DFT results

When La2AgAuO4 (space group P-1) is calculated with PBEsol, the atomic volume is 17.8 Å³/atom. We ran PBEsol on WPd3Rh5 (space group Imm2) and found that its atomic volume is 14.0 Å³/atom. When CaCuTe2 (space group P4/mmm) is calculated with TPSS, the atomic volume is 27.2 Å³/atom. When AgI3 (space group R-3m) (P = 1.5 GPa) is calculated with PBEsol, the atomic volume is 35.3 Å³/atom. When Ta2Sn2S6TeSe (space group Cm) is calculated with HSE06, the atomic volume is 27.5 Å³/atom. When ordered Ca3Sn0.5Si0.5O (space group P4/mmm) (biaxially strained by -2.4% in the (110) plane) is calculated with r²SCAN, the atomic volume is 20.9 Å³/atom. When Ce3Co2Zn2 (space group C2/m) (P = 9 GPa) is calculated with PBEsol, the atomic volume is 17.1 Å³/atom. When Cd3CaO4 (space group Cmmm) (+1% biaxial strain in the (001) plane) is calculated with r²SCAN, the atomic volume is 13.5 Å³/atom. When WC-type zirconium monotelluride is calculated with vdW-DF-cx, the atomic volume is 24.0 Å³/atom. Measurements on ZrTe (P-6m2) find a volume of 23.63 Å³/atom (diffraction). We ran SevenNet-0 (machine-learned potential) on Pb4Sn3S6Se (space group Cm) (P = 4 GPa) and found that its atomic volume is 24.8 Å³/atom. We ran PET-MAD-S 1.6 (machine-learned potential) on BaF2 (barium difluoride) (space group P63/mmc) (P = 4 GPa) and found that its atomic volume is 15.8 Å³/atom. In experiments on BaF2 (Fm-3m) at ambient pressure, the volume is 19.86 Å³/atom (diffraction). We ran MACE-MPA-0 (machine-learned potential) on La6Al2NO (space group Fm-3m) (biaxially strained by -3% in the (110) plane) and found that its atomic volume is 24.9 Å³/atom. We ran rVV10 on ordered HfBr2.5Cl0.5 (space group Amm2) and found that its atomic volume is 29.4 Å³/atom. We ran PBEsol on Zr3Ru2Pt (space group P4/mmm) and found that its atomic volume is 17.3 Å³/atom. We ran r²SCAN on Zr4PtCu (space group I422) (biaxially strained by +2% in the (100) plane) and found that its atomic volume is 20.0 Å³/atom. When TaTiW2 (space group Fm-3m) is calculated with r²SCAN, the atomic volume is 16.4 Å³/atom. When V5Pd2 (space group I4/mmm) is calculated with PBEsol, the atomic volume is 13.4 Å³/atom. We ran r²SCAN on Y2AuCu (space group Fm-3m) and found that its atomic volume is 22.0 Å³/atom. When LaAuO2 (space group Pnnm) (biaxially strained by +1% in the (010) plane) is calculated with PBEsol, the atomic volume is 16.8 Å³/atom. We ran SevenNet-0 (machine-learned potential) on BaPdPO6 (space group P312) and found that its atomic volume is 14.0 Å³/atom. We ran r²SCAN on Hf2Co3Si4 (space group P-3m1) and found that its atomic volume is 14.9 Å³/atom. When TiSn2NbSe8 (space group P3m1) (biaxially strained by -1% in the (0001) plane) is calculated with r2SCAN+rVV10, the atomic volume is 23.9 Å³/atom. We ran PBEsol on Au4Sn2BiSb (space group Fmmm) and found that its atomic volume is 23.2 Å³/atom. We ran MACE-MPA-0 (machine-learned potential) on HfFeRhIn (space group P42/mmc) and found that its atomic volume is 16.3 Å³/atom. We ran r²SCAN on PtTi7 (space group Fm-3m) and found that its atomic volume is 16.7 Å³/atom. We ran WC on Cs2PdTe2 (space group Immm) and found that its atomic volume is 37.3 Å³/atom. When laitakarite (Bi4Se3) (uniaxial [0001] strain of +1.2%) is calculated with r2SCAN+D3(BJ), the atomic volume is 30.8 Å³/atom. Measurements on unstrained Bi4Se3 (R-3m) find a volume of 30.08 Å³/atom (diffraction). When PtTeSe (space group Pmn21) is calculated with PET-OMat-S (machine-learned potential), the atomic volume is 23.8 Å³/atom. We ran PBEsol on IrIn2BiO8 (space group Cmmm) (biaxially strained by -0.8% in the (001) plane) and found that its atomic volume is 12.6 Å³/atom. When Al5P2AsSb2 (space group R3m) (R3m order with 14% unlike pairs) is calculated with PET-MAD-S 1.6 (machine-learned potential), the atomic volume is 24.4 Å³/atom. We ran PBEsol on FeCuO3 (space group R-3) and found that its atomic volume is 9.2 Å³/atom. When Al3Y3AgCuCd (space group P-6) is calculated with r²SCAN, the atomic volume is 21.0 Å³/atom.